DFT results

Compound  Space group  Case  Theory  Remark  Result  measured
TaNbCN  P4/mmm, No. 123  (100) plane strained biaxially by +1.2%  revPBE  -  density of states within about 0.2 eV of the Fermi energy 0.402 states/eV per atom; Fermi-surface average of v_F 8.339 10⁵ m/s  -
Sc2Y3AlN6  P2/m, No. 10  -  SevenNet-l3i5 (machine-learned potential)  -  volume 12.7 Å3/atom  -
WZ InP  -  (0001) plane strained biaxially by -1%  PET-OMAD-S+D3(BJ) (machine-learned potential)  -  volume 24.4 Å3/atom  unstrained InP (F-43m): volume 25.03 Å³/atom (diffraction)
corundum-type V2O3  R-3c, No. 167  antiferromagnetic order between adjacent (10-10) planes  DFT-r2SCAN  doubtful: it includes the strain energy of another functional's geometry  ΔE with respect to the FM-initialized state -86.32 meV per V atom  -
ordered Ge0.25Si0.75O2  P2/m, No. 10  (001) plane strained biaxially by +2%  GW (G₀W₀@PBE)  -  theoretical bandgap 5.63 eV  -
Sb2Se5  P21/c, No. 14  -  DFT-r2SCAN  -  volume 33.5 Å3/atom  -
Sc3YGa2N6  Cm, No. 8  -  DFT-PBEsol  -  theoretical bandgap 1.94 eV  -
ordered In0.2Ga0.4Al0.4As  Cm, No. 8  (001) plane strained biaxially by -1%  PET-OMAD-S (machine-learned potential)  -  volume 23.5 Å3/atom  -